cubic TiH2
functional: SevenNet-l3i5 (machine-learned potential)
volume: 7 Å³/atom
experiment: volume 7.42 Å³/atom (diffraction)